Computed values

formula & symmetry & system & functional & remark & result & measured \\
\hline
CoNiCu & Imm2 & applied [010]–[100] shear of +2.4% & PBEsol & - & average DOS within approximately ±0.2 eV of the Fermi level 1.185 states/eV per atom; mean Fermi velocity ⟨vF⟩ 2.302 10⁵ m/s; near-EF spin polarization -74.13 %; largest on-site spin moment 1.645 μB; energy relative to the unstrained structure 2.517 meV per atom; stress in shear 3.159 GPa & - \\
lithium bromide & - & sheet, under an in-plane biaxial strain of +0.8% & PET-OMat-S (machine-learned potential) & without LO-TO splitting & highest-frequency Γ mode without LO–TO splitting 307 cm-1 & - \\
HfTaC2 & P2/m & +3.6% uniaxial strain along [100] & SevenNet-0 (machine-learned potential) & - & energy relative to the unstrained structure 14.48 meV per atom; uniaxial stress (+ tensile, − compressive) 11.09 GPa & - \\
beta-sodium disulfide & - & - & r2SCAN & - & atomic volume 21.8 Å³ per atom & NaS (R-3m): volume = 26.23 Å³/atom (diffraction) \\
LaYAl2O6 & Imm2 & - & PBEsol & doubtful & harmonic average of the effective mass of holes over crystal directions 1.003 mₑ & - \\
barium tritelluride & P-421m & - & PBE & - & atomic volume 35.9 Å³ per atom & - \\
Ba3TaTi2O9 & P4/mmm & - & r2SCAN & - & E_f -3.40 eV atom⁻¹ & - \\
Ag4FCl3 & P4/mmm & -1% (110) biaxial strain & SevenNet-0 (machine-learned potential) & - & atomic volume 20.8 Å³ per atom & - \\
NaLaZr2O6 & I-42m & - & SevenNet-0 (machine-learned potential) & - & atomic volume 14.0 Å³ per atom & - \\
ScNbGa2 & Pmmm & - & MACE-MPA-0 (machine-learned potential) & - & GH 56.91 GPa; aggregate Young's modulus Y (VRH) 146.5 GPa; Voigt-Reuss-Hill Poisson ratio ν_VRH 0.287; vL (polycrystal) 5.352 km s⁻¹; vt (polycrystal) 2.926 km s⁻¹; Debye temperature from elastic constants 375.5 K & - \\
ScSbO3 & R-3 & - & GW (G₀W₀@PBE) & - & calculated VBM–CBM gap 3.83 eV & - \\
CoCrS2Br2 & - & sheet & HSE06 & - & largest on-site spin moment 2.998 μB & - \\
In2GaNSb2 & P3m1 & - & PBEsol & - & atomic volume 25.7 Å³ per atom & - \\
MnTe & Fm-3m & spins alternating (111) planes & HSE06 & - & net magnetization 0.00 μB/atom & - \\
Fe4Co3Ni & P4/mmm & +1.5% uniaxial strain along [110] & SCAN & - & calculated VBM–CBM gap 0.00 eV & - \\
KSc2AgO4 & C2/m & uniaxial [100] strain of +3%, laterally clamped & PBEsol & - & avg. NN distance rNN 2.145 Å; shortest bond length from Ag to its first coordination sphere 2.251 Å; distance from silver to the furthest atom in its first coordination sphere 2.251 Å & - \\